Simulation summary

We ran r2SCAN + SOC on CrFeRuAl (space group Imm2, no. 44) and found that its magneto-crystalline anisotropy energy density K_MCA is 0.52 MJ/m³ and its magnetocrystalline anisotropy energy is 0.084 meV per magnetic atom.

Measurements on Fe5SiB2 (I4/mcm) find a magnetic anisotropy constant of 0.3 MJ/m³ (roughly, at 300 K, from magnetisation measurements). When Fe5SiB2 (space group I4/mcm, no. 140) is calculated with r2SCAN + SOC, the magneto-crystalline anisotropy energy density K_MCA is -0.73 MJ/m³ and the magnetocrystalline anisotropy energy is -0.072 meV per magnetic atom.

We ran r2SCAN + SOC on Ti2FeNiRh2Al2 (space group P-4m2) and found that its Fe orbital magnetic moment (spin quantization axis along c) is 0.015 μ_B and its local orbital moment on Fe for spin quantisation along the a axis is 0.018 μ_B.

When CrMn5Co2 (space group I4/mmm) is calculated with r2SCAN + SOC, the Cr orbital magnetic moment (spin quantization axis along c) is -0.011 μ_B, the local orbital moment on Cr for spin quantisation along the a axis is -0.014 μ_B and the local orbital moment on Co for spin quantisation along the a axis is 0.049 μ_B.

We ran r2SCAN + SOC on Li2EuSiS4 (space group I-42m, no. 121) and found that its Eu orbital magnetic moment (spin quantization axis along c) is -0.009 μ_B and its local orbital moment on Eu for spin quantisation along the a axis is -0.019 μ_B.

When CdSnGeAsP (space group P1) is calculated with r²SCAN, the rms vibrational amplitude of P in the a direction at 298 K is 0.097 Å, the rms vibrational amplitude of P in the b direction at 298 K is 0.104 Å and the P c-axis RMS displacement at 298 K is 0.105 Å.

When hole transport in ScV3O9 (space group C2/c, no. 15) is calculated with r2SCAN + SOC (remark: The holes are so heavy that they may hop rather than move in bands, which the calculation assumes), the maximum power factor per unit relaxation time (PF/τ) at 600 K is 10 ×10¹⁰ W/(m K² s) and the maximum power factor per unit relaxation time (PF/τ) at 900 K is 11 ×10¹⁰ W/(m K² s).

When VMnAlC (space group P-3m1) is calculated with r2SCAN + SOC, the Mn orbital magnetic moment (spin quantization axis along c) is 0.018 μ_B and the local orbital moment on Mn for spin quantisation along the a axis is 0.020 μ_B.

We ran r2SCAN+rVV10 on Ba3Au2As4 (space group C2/m, no. 12) and found that its electric field gradient (EFG) Vzz at gold nuclei is 42.1 ×10²¹ V/m², its (Vxx − Vyy)/Vzz at the Au site is 0.63, its absolute value of the nuclear quadrupole coupling constant of gold is 557 MHz and its max. NQR freq. (Au) is 297 MHz.

When V on Cu's site in Cu2GeSe3 (space group Cc) (site 4a at 0.01 0.25 0.5, in the growth that favours it most) is calculated with r2SCAN with HSE06 band edges, the ΔHf (EF = E_VBM + Eg/2) is 1.59 eV.

We ran r²SCAN on SrIr (space group Cmcm) and found that its electric field gradient (EFG) Vzz at iridium nuclei is -4.27 ×10²¹ V/m² and its (Vxx − Vyy)/Vzz at the Ir site is 0.94.

We ran r²SCAN on W2Ni5Ir2 (space group P-1) and found that its electric field gradient (EFG) Vzz at iridium nuclei is -6.75 ×10²¹ V/m², its (Vxx − Vyy)/Vzz at the Ir site is 0.66, its absolute value of the nuclear quadrupole coupling constant of iridium is 133 MHz and its max. NQR freq. (Ir) is 71.3 MHz.